Calculated properties

Calculations on Sr₂CoI₆ [C2/m] with r2SCAN+rVV10 yield a magnetic moment of 0.33 μB/atom. Calculations on Nb2IrPt5 [I4/mmm] with r2SCAN+SOC yield a volume of 15.5 A^3/atom. With hybrid DFT (HSE06), we obtain for V₂ZrCaO₈ [I-4m2] a computed minimum direct band gap of 3.994 eV. Calculations on InZnAgLa [F-43m] with MACE-MPA-0 (machine-learned potential) yield an incompressibility of 58 GPa. Calculations on Zn₃SnSe₂STe [Cm] with hybrid DFT (HSE06) yield a ⟨dNN⟩ (Sn site, 4-fold coordination) of 2.846 Å. Calculations on YFeB2O6 [R-3] with r2SCAN-L (remark: not the ground state) yield a maximum site-projected spin moment of 4.066 μB. With DFT (PBEsol), we obtain for LaAuO3 [R-3c] a volume of 13.6 A^3/atom. When LaAuO3 (Pbcm) is measured, the volume is 15.02 Å³/atom (diffraction). With MACE-MPA-0 (machine-learned potential), we obtain for AlZr₂ [I4/mcm] (+4.5% uniaxial deformation along [100], cell otherwise fixed) (remark: without LO-TO splitting) a top zone-centre optical mode of 228 cm⁻¹. Calculations on CuLuSe2 [P3m1] with HSEsol yield a min. optical phonon freq. at Γ (imag. as negative) of 44.57 cm⁻¹. Calculations on NiRhTa [P6₃/mmc] with PET-OMat-S (machine-learned potential) yield a Voigt–Reuss–Hill shear modulus of 67.70 GPa, an E_Hill of 185.7 GPa, a C11 of 356.8 GPa, a C12 of 249.9 GPa, a C13 of 130.4 GPa and a C33 of 432.3 GPa. With WC, we obtain for TiRu₂Nb [Fm-3m] a computed band-gap energy of 0.00 eV. Calculations on NbCo2Zn [Fm-3m] with hybrid DFT (HSE06) (remark: doubtful) yield a volume of 13.9 A^3/atom. With DFT (PBEsol), we obtain for strontium metatantalate [P-31m] a volume of 14.3 A^3/atom. In experiments on SrTa2O6 (Pnma), the volume is 13.12 Å³/atom (diffraction). With EAM (force field), we obtain for Fe7Al2 [P-3m1] (+3.6% biaxial strain in the (0001) plane) a min. optical phonon freq. at Γ (imag. as negative) of 106.1 cm⁻¹. With hybrid DFT (HSE06), we obtain for silver thioaluminate [P3m1] (-0.5% equibiaxial strain in (10-10)) a computed band-gap energy of 2.90 eV. In the lab, unstrained AgAlS2 (chalcopyrite, I-42d) shows a band gap of 3.13 eV. Calculations on Mg5SeTe4 [I-4m2] (-2% biaxial strain in the (001) plane) with PET-OMAD-S (machine-learned potential) yield a volume of 31.4 A^3/atom. Calculations on CaAgYZn [P4mm] with SOGGA yield a Fermi velocity averaged over the Fermi surface of 3.901 10⁵ m/s. With hybrid DFT (HSE06), we obtain for AgCuZr [I4mm] (remark: doubtful: it includes the strain energy of another functional's geometry) a formation energy of -0.04 eV/atom. With QSGW, we obtain for LiGeNO [Pmmn] a computed minimum direct band gap of 4.433 eV. With DFT (r2SCAN), we obtain for NbSrSbO₆ [Cm] a mass density of 4.956 g/cm3, a ⟨dNN⟩ of 1.965 Å, a lattice parameter a of 10.07 Å, a length of lattice vector b of 3.907 Å, a c-axis length of 7.564 Å and an interaxial angle β in the conventional cell of 116.3 °. Calculations on Hf₂GeAs₃ [P-4m2] with SevenNet-0 (machine-learned potential) (remark: without LO-TO splitting) yield a top zone-centre optical mode of 180 cm⁻¹. Calculations on BeNa₂GeSe₃S [P1] (+1.5% equibiaxial strain in (001)) with hybrid DFT (HSE06) yield a computed band-gap energy of 3.18 eV. With DFT (r2SCAN), we obtain for NiPtB₂ [Pmn2₁] a ρ(300 K) of 36.0 μΩ cm. With PET-OMat-S (machine-learned potential), we obtain for AlWMo [Cmcm] a Voigt–Reuss–Hill shear modulus of 82.97 GPa, an E_Hill of 218.5 GPa, a polycrystalline Poisson's ratio ν (Hill average) of 0.317, a longitudinal sound speed in the polycrystalline material of 5.342 km s⁻¹, a polycrystalline transverse sound velocity of 2.768 km s⁻¹ and an elastic Debye temperature θD of 368.5 K.